formula; symmetry; case; functional; remark; result; experiment
SrZnO2; R-3m; -2.4% biaxial strain in the (0001) plane; SevenNet-0 (machine-learned potential); -; mean atomic volume 19 Å3/atom; unstrained SrZnO2 (Pnma): volume = 13.90 Å³/atom (diffraction)
Ni3SnN; Pm-3m, #221; biaxially strained by -1.5% in the (111) plane; MACE-MPA-0 (machine-learned potential); -; frequency of the lowest Γ-point optical mode (negative values denote imaginary frequencies) -29.15 cm-1; -
ordered Nb2CSe0.5S0.5Te; Cm, #8; ε_biax = +1.5% in the (100) plane, all other strains zero; HSE06+D3(BJ); -; calculated bandgap energy 0.0 eV; -
Rh3Ir; Pm-3m, #221; under uniaxial strain of +3% in the [001] direction, other dimensions fixed; GAM; without LO-TO splitting; highest-frequency Γ mode without LO–TO splitting 229 cm-1; -
AuAl6Si2; P-62m, #189; -; HSE; doubtful; N(E) within ~0.2 eV of E_F 0.286 states/eV per atom; -
La4Pt; P2/m; -; AM05+U; -; N(E) within ~0.2 eV of E_F 1.380 states/eV per atom; -
HgF2; Pnma; +3% uniaxial strain along [100], other dimensions held; HSE; -; "calculated direct gap E_g,dir 2.715 eV; elastic strain energy 4.228 meV per atom; uniaxial stress (tension positive) 3.255 GPa"; -
L12 MnNi3; -; +2% strain applied along the [110] axis; PET-OMat-S (machine-learned potential); -; mean atomic volume 11 Å3/atom; unstrained MnNi3 (Pm-3m): volume = 11.60 Å³/atom (diffraction)
Mg2Cd5STe6; R3m, #160; biaxially strained by +1.2% in the (0001) plane; GGA-PBEsol; -; mean atomic volume 33 Å3/atom; -
CsCuF5; C2/m, #12; in the unit cell of CsAgF5; GGA-PBEsol; -; frequency of the lowest Γ-point optical mode (negative values denote imaginary frequencies) 31.56 cm-1; -
β-Sn; I41/amd; +0.5% uniaxial strain along [100]; r²SCAN; -; "lattice parameter c 3.202 Å; volumetric mass density 7.136 g cm⁻³; mean nearest-neighbour distance 3.043 Å; distance from tin to the closest atom in its first coordination shell 3.043 Å; d_max from Sn to its first coordination shell 3.202 Å; avg. transverse strain ε_T -0.151 %"; "unstrained Sn (β (white, body-centred tetragonal), I41/amd): density = 7.29 g/cm³; unstrained Sn (β, I41/amd): a = 5.83, c = 3.18 Å"
rhombohedral LaFeO3; -; under uniaxial strain of -3% in the [0001] direction, other dimensions fixed; HSE; -; maximum site-projected spin moment 4.172 μB; unstrained LaFeO3 (Pnma): ordered moment = 3.77 μB (powder, for Fe, time-of-flight neutron diffraction)
Ru5Ni; P-6m2, #187; +3.6% strain applied along the [1-100] axis; GGA-PBEsol; without LO-TO splitting; highest-frequency Γ mode without LO–TO splitting 276 cm-1; -
VZn3; Pm-3m, #221; -; LDA; -; bulk modulus B_0 150 GPa; -
Sc3Pb2; R-3m; -; PET-OMAD-S (machine-learned potential); -; formation energy from the elements -0.3 eV atom⁻¹; -
LuCoC2; Amm2, #38; strained +1.5% in shear between [001] and [010]; r²SCAN; "doubtful: the differences between the cells may be largely numerical noise or rounding; without LO-TO splitting"; highest-frequency Γ mode without LO–TO splitting 1331 cm-1; -
GeTe; Cmc21, #36; -; rev-vdW-DF2; -; "N(E) within ~0.2 eV of E_F 0.270 states/eV per atom; mean Fermi velocity ⟨v_F⟩ 4.599 10⁵ m/s"; -
L12 Co3Pt; -; -; EAM (force field); -; mean atomic volume 12 Å3/atom; -
ordered In0.25Ga0.25Al0.5N; Amm2, #38; -; PET-MAD-S 1.6 (machine-learned potential); -; formation energy from the elements -1.0 eV atom⁻¹; -
ordered ScAuSn0.75Ge0.25; P-43m, #215; -; r²SCAN; -; formation energy from the elements -0.8 eV atom⁻¹; -
A15 V3Sn; Pm-3n; +1% biaxial strain in the (001) plane, other dimensions held; GGA-PBEsol; -; "N(E) within ~0.2 eV of E_F 1.591 states/eV per atom; elastic strain energy 3.188 meV per atom; average in-plane stress (tensile positive) 3.523 GPa"; -
kotulskite (PdTe); -; -2.25% strain applied along the [0001] axis; HISS; without LO-TO splitting; highest-frequency Γ mode without LO–TO splitting 205 cm-1; -
Ba2RuBO6; Fm-3m, #225; -; r²SCAN; not the ground state; frequency of the lowest Γ-point optical mode (negative values denote imaginary frequencies) -709.8 cm-1; -
ordered AlP0.5As0.5; P3m1, #156; -; HSE; -; calculated bandgap energy 2.4 eV; -
AlCuN; P4/nmm, #129; external pressure of 12 GPa; r2SCAN-L; -; mean atomic volume 9 Å3/atom; -
Ir2PdMg3; Cmmm; -; GGA-PBEsol; -; "N(E) within ~0.2 eV of E_F 0.458 states/eV per atom; Hill-averaged shear modulus G_H 65.68 GPa; Young's modulus E in the Hill approximation 170.2 GPa; Poisson's ratio ν_H in the Hill approximation 0.296; polycrystalline longitudinal sound velocity 4.645 km s⁻¹; polycrystalline transverse sound velocity 2.501 km s⁻¹"; -
AgBiF4; P4/mmm, #123; -; HSE; -; calculated bandgap energy 3.8 eV; -
CMn2; P-3m1; -; r2SCAN+SOC; -; "N(E) within ~0.2 eV of E_F 0.609 states/eV per atom; maximum site-projected spin moment 2.771 μB; largest absolute orbital contribution to an atom's magnetic moment 0.002 μB"; -
fergusonite LuTaO4; C2/c, #15; -; r²SCAN; -; formation energy from the elements -3.6 eV atom⁻¹; -
CuHg2AlSe4; I-4, #82; -; r2SCAN+rVV10; doubtful: it includes the strain energy of another functional's geometry; formation energy from the elements -0.5 eV atom⁻¹; -
HfV3C4; Pmm2, #25; -; PET-OMat-S (machine-learned potential); -; mean atomic volume 12 Å3/atom; -
TaRuRh2; P4/mmm; -; GGA-PBEsol; -; "N(E) within ~0.2 eV of E_F 0.779 states/eV per atom; mean Fermi velocity ⟨v_F⟩ 4.740 10⁵ m/s; Hill-averaged shear modulus G_H 164.6 GPa; Young's modulus E in the Hill approximation 417.0 GPa; C11 435.4 GPa; C12 241.4 GPa"; -